PW91 gives the (101) surface plane of lanthanum ruthenium phosphide (LaRu₂P₂) (I4/mmm, #139) (3.8 Å film) a density of states within about 0.2 eV of the Fermi energy of 1.028 states/eV per atom.
PBE gives intermetallic WMo₆(001) surface (C2/m, #12) (5.2 Å film) a surface energy σ of 3.13 J/m².
LDA predicts that Zr substituting for Sr in CaCu5-type SrCu5 (P6/mmm) (25% Zr) has a density of states within about 0.4 eV of the Fermi energy of 0.491 states/eV per atom.
r²SCAN predicts that Se_Ge⁰ (site 2 of 2) in Ge₂Sb₄SeTe₇ (P1, #1) (28-atom cell, from the pure elements) (remark: doubtful: it includes the strain energy of another functional's geometry) has a defect formation enthalpy ΔH_f of 0.80 eV.
PW91 predicts that In substituting for Al in Y2AlSi2 (Immm) (25% In) has a density of states within about 0.4 eV of the Fermi energy of 0.421 states/eV per atom.
PBE+D3 gives an atomically thin sheet of 4H-SnS₂ (4 layers) a valence band maximum below the vacuum level of 6.70 eV. In the lab, SnS2 (P-3m1) shows an ionisation energy of 6.54 eV.
PET-OMat-S (machine-learned potential) gives the (001) surface plane of iridium oxide (IrO₂) (P4₂/mnm, #136) (4.7 Å film) a surface energy σ of 2.46 J/m².
optB86b-vdW predicts that Hᵢ⁰ in GeSi₂ (C2/m, #12) (36-atom cell) has a calculated max. energy gap near E_F of 0.312 eV and a calculated highest occupied to lowest unoccupied eigenvalue gap of 0.000 eV.
rev-vdW-DF2 gives P_Se (site 3 of 4) in PtSSe (P3m1, #156) (1 in 12) (remark: doubtful: the average over energy may be far from the value at the Fermi level itself, and can even change the other way) a density of states within about 0.4 eV of the Fermi energy of 0.213 states/eV per atom.
HSE06 gives the (010) surface of Ge5SSe2Te2 (Cm) (6.0 Å film) (remark: doubtful: the cell's symmetry or starting geometry may have kept it from a lower structure) a valence band maximum below the vacuum level of 5.01 eV.
PBE predicts that V_Hf⁰ in hafnium tungsten titanium oxide (Hf₂WTiO₈) (Cmmm, #65) (24-atom cell, from the pure elements) (remark: doubtful: it includes the strain energy of another functional's geometry) has a defect formation enthalpy ΔH_f of 4.02 eV.
HSE06@PBE predicts that an atomically thin sheet of Sb₂S₃ (C2/m, #12) (2 layers) has an electron affinity (EA) of 4.59 eV.
HSE06 predicts that an atomically thin sheet of gray As (2 layers) has an electron affinity (EA) of 3.89 eV.
LDA gives an atomically thin sheet of NbSSe (R3m, #160) (1 layer) a density of states within about 0.2 eV of the Fermi energy of 0.911 states/eV per atom.
PBE gives indium nitride (InN) a V/N of 16.1 Å^3/atom. Experiment gives InN (P63mc) a volume of 15.39 Å³/atom (diffraction).
LDA predicts that Hf₄CN₂(100) surface (I4/mmm, #139) (6.7 Å film) has a density of states within about 0.2 eV of the Fermi energy of 0.465 states/eV per atom.
LDA predicts that the (100) surface plane of titanium silicide (TiSi) (Cmmm, #65) (14.5 Å film) has a calculated E_g of 0.00 eV. Measurements on bulk TiSi (Pnma) find a band gap of 0 eV (metallic, no gap).
PBEsol gives intermetallic NiCu₂Al (R3̄m, #166) a density of states within about 0.2 eV of the Fermi energy of 0.604 states/eV per atom and a Fermi velocity averaged over the Fermi surface of 4.374 10⁵ m/s.
PBEsol gives the (100) surface plane of barium strontium zirconium oxide (BaSrZr₂O₆) (I4̄2m, #121) (11.6 Å film) a ⟨d_NN⟩ of 2.137 Å, a distance between the top and bottom atomic planes of the slab of 10.68 Å and a separation of the closest pair of atoms of 1.922 Å.
PBE gives cerium hafnium oxide (CeHfO₄) (P4/mmm, #123) a ⟨ε_∞⟩ of 6.704 and a static refractive index n(0) averaged over directions of 2.589.
PBEsol gives calcium titanium manganese oxide (Ca₂Ti₂MnO₈) (C2/m, #12) a largest atomic spin magnetic moment of 2.390 μB.
r²SCAN predicts that the (001) surface of CrSi (P213) (9.1 Å film) (remark: doubtful) has an electron work function of 4.40 eV. In the lab, CrSi (P213) shows a work function of 3.47 eV (298 K).
PBE+D3(BJ) predicts that an atomically thin sheet of zirconium telluride (ZrTe₂) (P3̄m1, #164) (4 layers) has a density of states within about 0.2 eV of the Fermi energy of 0.335 states/eV per atom.
PBE predicts that K₄OI₂(100) surface (I4/mmm, #139) (10.7 Å film) has a ⟨d_NN⟩ of 2.894 Å, a distance between the top and bottom atomic planes of the slab of 8.348 Å and a separation of the closest pair of atoms of 2.545 Å.